Simulation summary

## rhombohedral NaAcS2 in R-3m
DFT (r2SCAN) results
bulk modulus: 37 GPa

## orthorhombic LaBO3 (010)
r2SCAN+rVV10 results
remark: about 1.3 eV less on a face of like energy
semilocal ionisation energy: 7.14 eV
semilocal electron affinity: 1.82 eV

## hexagonal Zn3Ga2N4 (0001) in P63/mmc
DFT (r2SCAN) results
surface energy: 1.4 J/m²

## Ba2B2O5 in P-1
DFT (r2SCAN) results
magnetic moment: 0.0 μB per atom

## trigonal Ti8Al4CN3 in P-3m1
DFT (r2SCAN) results
density: 4.27 g/cm³
energy above competing phases: 3 meV/atom
cohesive energy: 5.77 eV/atom
states at Fermi level: 0.45 per eV per atom

## triclinic AgTa3V2O13 in P1
r2SCAN+rVV10 results
density: 5.79 g/cm³
energy above competing phases: 15 meV/atom
cohesive energy: 6.63 eV/atom

## tetragonal Cu3MgCdIn3Si4S16 in P-4
derived from HSE06, and from the study of doping limits (r2SCAN, against HSE06's band edges) results
span between the two doping limits: 0.64 eV

## monoclinic BaV(PO4)2 in C2/m
r2SCAN+U, with HSE06's ε∞ results
static dielectric constant: 12

## triclinic TiSn3Ge4O12 in P-1
DFT (r2SCAN) results
formation energy: -1.8 eV per atom

## cubic Ga10As13I3 in Pm-3
DFT (r2SCAN) results
calculated band gap: 0.0 eV

## orthorhombic MgBe3Po2Te2 in Pmm2
an optimally tuned hybrid (PBE-based) results
tuned share of exact exchange at short range: 42.0 %
spread of the Wannier function that it's tuned on: 3.11 Å²

## cubic Gd3Sb5O12 in I-43m
DFT (r2SCAN) results
bulk modulus: 68 GPa

## ramsdellite MnO2 in Pnma
r2SCAN+U results
calculated least direct gap: 1.85 eV
lab value: MnO2 (β, P42/mnm): band gap = 0.26 eV

## cubic Y2Ir6Si in Fm-3m
DFT (r2SCAN) results
volume: 17 Å³ per atom

## rhombohedral NiAl2Se in R-3m
DFT (r2SCAN) results
density: 4.42 g/cm³
energy above competing phases: 200 meV/atom
cohesive energy: 4.19 eV/atom
states at Fermi level: 0.46 per eV per atom

## triclinic CaH4P2O8 in P-1
a hybrid's calculation of manganese's light (HSE06 ΔSCF on r2SCAN+U's structure, scaled to measurement) results
energy of Mn²⁺'s emission: 2.11 eV

## trigonal NaLiSiB3 in P-3m1
DFT (r2SCAN) results
formation energy: -0.1 eV per atom

## Ba16GdSc15O40 in Pm
DFT (r2SCAN) results
formation energy: -3.4 eV per atom

## SrLaSc3RuSn2 in P4mm
DFT (r2SCAN) results
volume: 27 Å³ per atom

## triclinic Zn7Ge(SH)8Cl8 in P1
hybrid DFT (HSE06) results
calculated least direct gap: 4.40 eV
calculated band gap with spin-orbit coupling: 4.20 eV

## trigonal AuHf8C4SeBr7 in P3m1
DFT (PBEsol) results
density: 8.96 g/cm³
energy above competing phases: 121 meV/atom
states at Fermi level: 0.23 per eV per atom

## Ti3WC4 in P63/mmc, (10-10) surface
DFT (r2SCAN) results
surface energy: 2.5 J/m²

## orthorhombic Rb2CaSe2 in Ibam
the study of doping limits (r2SCAN+rVV10, against HSE06's band edges) results
p-type doping limit above the valence-band top: 0.25 eV
n-type doping limit below the conduction-band bottom: -0.32 eV
higher doping limit: 0.25 eV

## tetragonal RbZn4As3 in P4/mmm
the study of doping limits (r2SCAN+rVV10, against HSE06's band edges) results
p-type doping limit above the valence-band top: -0.85 eV
n-type doping limit below the conduction-band bottom: -0.07 eV